{"compound": "perovskite CoKF3", "space_group": "Pm-3m", "method": "PBE0", "a-axis lattice constant [Å]": 4.083, "measured": "a = 4.071 Å (diffraction)"}
{"compound": "CsYHgSe3", "space_group": "Cmcm", "method": "DFT-PBEsol", "a-axis lattice constant [Å]": 4.210, "length of lattice vector b [Å]": 15.871, "length of lattice vector c [Å]": 10.930, "measured": "a = 4.223, b = 15.839, c = 10.997 Å (153 K, diffraction, on the paper's own axes)"}
{"compound": "Ta2K3AsS11", "space_group": "Cc", "method": "r2SCAN+rVV10", "a-axis lattice constant [Å]": 14.313, "length of lattice vector b [Å]": 12.402, "length of lattice vector c [Å]": 9.487, "lattice angle β [°]": 100.33}
{"compound": "V3BiPb3O12", "space_group": "Cc", "method": "r2SCAN+D3", "a-axis lattice constant [Å]": 10.721, "length of lattice vector b [Å]": 15.156, "length of lattice vector c [Å]": 9.280, "lattice angle β [°]": 125.28}
{"compound": "K2CuNbS4", "space_group": "Fddd", "method": "r2SCAN+rVV10", "a-axis lattice constant [Å]": 5.525, "length of lattice vector b [Å]": 12.969, "length of lattice vector c [Å]": 22.868, "measured": "a = 5.585, b = 13.132, c = 23.126 Å (diffraction, on the paper's own axes)"}
{"compound": "spinel Cr2ZnS4", "method": "HSEsol", "a-axis lattice constant [Å]": 9.916, "measured": "a = 9.983 Å (cubic spinel, powder, 300 K, X-ray diffraction)"}
{"compound": "EuLi2GeS4", "space_group": "I-42m", "method": "PBE0", "a-axis lattice constant [Å]": 6.535, "length of lattice vector c [Å]": 7.774, "measured": "a = 6.545, c = 7.696 Å (tetragonal, 173 K)"}
{"compound": "zinc-blende AlP", "space_group": "F-43m", "method": "r2SCAN+rVV10", "a-axis lattice constant [Å]": 5.470, "measured": "a = 5.451 Å (cubic)"}
{"compound": "Cs2CrO4", "space_group": "Pnma", "method": "r2SCAN0", "a-axis lattice constant [Å]": 8.420, "length of lattice vector b [Å]": 6.277, "length of lattice vector c [Å]": 11.182, "measured": "a = 8.363, b = 6.226, c = 11.135 Å (diffraction, on the paper's own axes)"}
{"compound": "Th2Se5", "space_group": "Pbcn", "method": "DFT-r2SCAN", "a-axis lattice constant [Å]": 8.025, "length of lattice vector b [Å]": 10.729, "length of lattice vector c [Å]": 8.034, "measured": "a = 7.922, b = 10.716, c = 7.938 Å (diffraction, on the paper's own axes)"}
{"compound": "tetragonal TlS", "space_group": "I4/mcm", "method": "OFR2", "a-axis lattice constant [Å]": 7.751, "length of lattice vector c [Å]": 6.849, "measured": "a = 7.79, c = 6.79 Å (powder X-ray diffraction at room temperature)"}
{"compound": "H3PO4", "space_group": "P21/c", "method": "vdW-DF-cx", "a-axis lattice constant [Å]": 5.820, "length of lattice vector b [Å]": 4.790, "length of lattice vector c [Å]": 11.775, "lattice angle β [°]": 96.10}
{"compound": "orthorhombic FeYO3", "space_group": "Pnma", "method": "DFT-r2SCAN", "a-axis lattice constant [Å]": 5.601, "length of lattice vector b [Å]": 7.600, "length of lattice vector c [Å]": 5.269, "measured": "a = 5.588, b = 7.595, c = 5.274 Å (diffraction, on the paper's own axes)"}
{"compound": "Ta2Tl4S11", "space_group": "P-1", "method": "DFT-PBEsol", "a-axis lattice constant [Å]": 7.678, "length of lattice vector b [Å]": 8.835, "length of lattice vector c [Å]": 13.168, "lattice angle α [°]": 73.09, "lattice angle β [°]": 88.91, "γ [°]": 85.88}
{"compound": "rock salt SrSe", "space_group": "Fm-3m", "method": "DFT-r2SCAN", "a-axis lattice constant [Å]": 6.275, "measured": "a = 6.24 Å (NaCl type)"}
{"compound": "pseudobrookite Ti2MgO5", "method": "revPBE+D3", "a-axis lattice constant [Å]": 3.729, "length of lattice vector b [Å]": 9.753, "length of lattice vector c [Å]": 10.030, "measured": "a = 3.745, b = 9.728, c = 9.99 Å (diffraction, on the paper's own axes)"}
{"compound": "marcasite-type RuP2", "space_group": "Pnnm", "method": "DFT-PBEsol", "a-axis lattice constant [Å]": 5.104, "length of lattice vector c [Å]": 2.861, "measured": "a = 5.117, b = 5.891, c = 2.871 Å (diffraction, on the paper's own axes)"}
{"compound": "EuF2", "space_group": "Fm-3m", "method": "r2SCAN0", "a-axis lattice constant [Å]": 5.813, "measured": "a = 5.8 Å (fluorite, 298 K)"}
{"compound": "perovskite GaNdO3", "method": "revTPSS", "a-axis lattice constant [Å]": 5.540, "length of lattice vector b [Å]": 7.747, "length of lattice vector c [Å]": 5.442, "measured": "a = 5.495, b = 7.687, c = 5.418 Å (diffraction, on the paper's own axes)"}
{"compound": "rock salt ZrN", "space_group": "Fm-3m", "method": "vdW-DF3-opt2", "a-axis lattice constant [Å]": 4.574, "measured": "a = 4.57 Å"}
{"compound": "α-Gd", "method": "r2SCAN0", "a-axis lattice constant [Å]": 3.671, "length of lattice vector c [Å]": 6.056, "measured": "a = 3.636, c = 5.783 Å"}
{"compound": "Ti2Na2As2O", "space_group": "I4/mmm", "method": "B3LYP", "a-axis lattice constant [Å]": 4.097, "length of lattice vector c [Å]": 15.383, "measured": "a = 4.079, c = 15.316 Å (anti-K2NiF4 type, 280 K, powder neutron diffraction)"}
{"compound": "KIO4", "space_group": "I41/a", "method": "HSE06+D3", "a-axis lattice constant [Å]": 5.696, "length of lattice vector c [Å]": 12.367, "measured": "a = 5.731, c = 12.605 Å (scheelite, 303 K, X-ray powder diffraction)"}
{"compound": "MoCdTeO6", "space_group": "P-421m", "method": "BLYP", "a-axis lattice constant [Å]": 5.410, "length of lattice vector c [Å]": 9.900, "measured": "a = 5.284, c = 9.059 Å (powder X-ray diffraction)"}
{"compound": "tetragonal KBH4", "method": "DFT-HSE06", "a-axis lattice constant [Å]": 4.724, "length of lattice vector c [Å]": 6.625, "measured": "a = 4.684, c = 6.571 Å (diffraction)"}
{"compound": "anglesite (PbSO4)", "space_group": "Pnma", "method": "r2SCAN+D4", "a-axis lattice constant [Å]": 8.437, "length of lattice vector b [Å]": 5.388, "length of lattice vector c [Å]": 6.946, "measured": "a = 8.48 Å (synchrotron powder XRD, on the paper's own axes)"}
{"compound": "tetragonal scheelite VBiO4", "method": "r2SCAN0", "a-axis lattice constant [Å]": 5.086, "length of lattice vector c [Å]": 11.566, "measured": "a = 5.147, c = 11.722 Å (tetragonal scheelite type)"}
{"compound": "full-Heusler AlVMn2", "method": "rev-vdW-DF2", "a-axis lattice constant [Å]": 5.774, "measured": "a = 5.874 Å (L21, 298 K)"}
{"compound": "Co3O4", "space_group": "Fd-3m", "method": "BEEF-vdW", "a-axis lattice constant [Å]": 8.163, "measured": "a = 8.076 Å (cubic spinel, powder XRD)"}
{"compound": "In5RhCe", "space_group": "P4/mmm", "method": "PBE0", "a-axis lattice constant [Å]": 4.675, "length of lattice vector c [Å]": 7.574, "measured": "a = 4.656, c = 7.542 Å (single crystal, single-crystal diffraction)"}
{"compound": "ErAu", "space_group": "Pm-3m", "method": "DFT-r2SCAN", "a-axis lattice constant [Å]": 3.537, "measured": "a = 3.535 Å (diffraction)"}
{"compound": "Th2S3", "space_group": "Pnma", "method": "SCAN", "a-axis lattice constant [Å]": 10.831, "length of lattice vector b [Å]": 3.921, "length of lattice vector c [Å]": 10.979, "measured": "a = 10.99, b = 3.96, c = 10.85 Å (diffraction, on the paper's own axes)"}